vdW-DF2 run on CoPt2Ni2Si4 (space group P3m1, trigonal) finished: electronic DOS in a window of about ±0.2 eV centered on the Fermi energy = 0.460 states/eV per atom
optPBE-vdW run on FeSi2 (space group P42/mnm) finished: volume = 15.1 A^3/atom; vs experiment: FeSi2 (P4/mmm): volume = 12.88 Å³/atom (diffraction)
PBEsol+DMFT run on (001) iron monoaluminide surface (space group Imma, orthorhombic), thickness t = 12.2 Å finished: largest local d moment surviving at long times in the paramagnet = 2.034 μ_B, maximum equal-time d-shell moment = 2.402 μ_B
r2SCAN run on LiMgLa2Au4Zn4 (space group C2/m, monoclinic) finished: average distance from Mg to its 12 nearest neighbors = 2.943 Å, average distance from Li to its 12 nearest neighbors = 2.930 Å
HSE06 run on InGa5Al2Sb8 (space group P1, triclinic), neutral Sb-site vacancy (site 1 of 8), relative to the pure elements, supercell of 32 atoms (remark: doubtful: it includes the strain energy of another functional's geometry) finished: energy of formation = 3.11 eV
r²SCAN+SOC run on (001) Hf2IrPd surface (space group Cmcm, orthorhombic), thickness t = 8.6 Å finished: electronic DOS in a window of about ±0.2 eV centered on the Fermi energy = 0.657 states/eV per atom
PBEsol run on (110) CrIrGa2 surface (space group Fm-3m, cubic), thickness t = 6.4 Å finished: electron work function = 4.83 eV
r2SCAN run on (100) SrLa5In6 surface (space group Immm, orthorhombic), thickness t = 8.3 Å finished: electronic DOS in a window of about ±0.2 eV centered on the Fermi energy = 0.952 states/eV per atom
PBEsol0 run on Rb3KCu2P2 (space group Pm), neutral P vacancy (8-fold site), 32-atom cell finished: M_tot per cell = 1 μ_B, maximum local spin moment = 0.035 μ_B
vdW-DF3-opt2 run on Sr4Mg3Al (space group P4/mmm, tetragonal) finished: electronic DOS in a window of about ±0.2 eV centered on the Fermi energy = 0.794 states/eV per atom
SCAN run on SrTaNO2 (space group I4cm, tetragonal), neutral O-site vacancy, relative to the pure elements, supercell of 40 atoms (remark: doubtful: it includes the strain energy of another functional's geometry) finished: energy of formation = 6.62 eV
HSE06 run on titanium aluminide (space group P3m1, trigonal), neutral Al-site vacancy (site 2 of 5), calculated in a cell of 40 atoms finished: electronic DOS in a window of about ±0.4 eV centered on the Fermi energy = 0.621 states/eV per atom
PBEsol run on Rh4NiZnIn2 (space group P4/mmm), neutral In vacancy (site 1 of 2), 32-atom cell finished: electronic DOS in a window of about ±0.4 eV centered on the Fermi energy = 0.890 states/eV per atom, spin polarization near EF = -24.51 %, M_tot per cell = 7.43 μ_B, maximum local spin moment = 0.885 μ_B
PBEsol run on Zn8CS7 (space group P3m1, trigonal), middle impurity pair finished: theoretical widest DOS gap near the Fermi level EF = 2.004 eV, theoretical HOMO-LUMO gap = 0.000 eV
HSE06 run on Co5CuGa4 (space group P4/mmm) (remark: doubtful: the run may have ended in a false, metastable or unconverged electronic or spin state) finished: electronic DOS in a window of about ±0.2 eV centered on the Fermi energy = 0.311 states/eV per atom, spin polarization near EF = -13.06 %, maximum local spin moment = 1.803 μ_B
PBEsol run on Zr8NO2 (space group P-3m1) finished: theoretical E_gap = 0.00 eV